Compound & Space group & Theory & Cell volume per atom [A^3/atom] & measured \\
\hline
SeO2 (selenium dioxide) & #135 & PET-MAD (a learned potential that was trained on r²SCAN), at its own relaxed structure and not DFT's & 15 & volume = 14.65 Å³/atom (173 K, diffraction) \\
D022 VNi3 & #139 & PBE0 & 11 & volume = 11.31 Å³/atom (diffraction) \\
C15 TmPt2 & - & PBEsol & 18 & volume = 17.97 Å³/atom (diffraction) \\
rhombohedral titanium trifluoride & #167 & B3LYP & 16 & volume = 14.53 Å³/atom (diffraction) \\
TiBr4 (titanium tetrabromide) & #205 & r²SCAN+D4 & 35 & volume = 35.67 Å³/atom (diffraction) \\
face-centered tetragonal indium & - & B3LYP & 29 & volume = 26.02 Å³/atom (diffraction) \\
ThS & Fm-3m & r2SCAN & 23 & volume = 22.93 Å³/atom (diffraction) \\
Ru3Sn7 & #229 & HSEsol & 20 & volume = 20.46 Å³/atom (293 K, diffraction) \\
NaGe3P3 & Pmc21 & optB86b-vdW & 22 & volume = 22.51 Å³/atom (93 K, diffraction) \\
δ-yttrium sulfide & #11 & r2SCAN & 24 & volume = 23.57 Å³/atom (293 K, diffraction) \\
BaLa2In2S7 & #55 & PBE+D3 & 24 & - \\
NaInSe2 & #166 & r²SCAN+D4 & 24 & volume = 23.79 Å³/atom (diffraction) \\
Mg3Cd & P63/mmc & PBE+D3 & 21 & - \\
ferruccite (NaBF4) & Cmcm & optB88-vdW & 12 & volume = 12.11 Å³/atom (diffraction) \\
Cu3SbSe4 & #121 & revPBE+D3 & 22 & volume = 22.59 Å³/atom (diffraction) \\
Mg10Si3O14(OH)4 & #34 & HSE06+D3 & 9 & volume = 8.94 Å³/atom (diffraction) \\
bcc sodium & - & LDA & 33 & volume = 37.71 Å³/atom (5 K, diffraction) \\
Th3P4-type Nd3Te4 & - & B3LYP & 39 & volume = 29.95 Å³/atom (diffraction) \\
YRh2 & #227 & HSE06 & 17 & volume = 17.29 Å³/atom (diffraction) \\
BaV6O11 & #194 & HSE06+D3 & 11 & - \\
In4Te3 (tetraindium tritelluride) & #58 & PBE0 & 33 & volume = 31.62 Å³/atom (diffraction) \\
pyrite-type ruthenium disulfide & #205 & PBEsol & 14 & volume = 14.72 Å³/atom (diffraction) \\
alpha-BeH2 & Ibam & PBEsol, at 300 K with vibrations, on the crystal relaxed again in that & 8 & volume = 8.09 Å³/atom (diffraction) \\
gadolinium aluminate perovskite & #62 & vdW-DF2 & 11 & volume = 10.38 Å³/atom (295 K, diffraction) \\